Computed values

Formula  Space group  Theory  Average volume per atom [A^3/atom]  observed
Mn₃Sn  P6₃/mmc  OFR2  13  volume = 15.77 Å³/atom (diffraction)
Ba2GaSe4  P21/c  rVV10  31  -
spinel LiTi2O4  Fd-3m  GGA-PBEsol  10  volume = 10.55 Å³/atom (diffraction)
Ba₃Ho₂P₄S₁₆  Pbcn  HSE06+D3  24  volume = 24.58 Å³/atom (293 K, diffraction)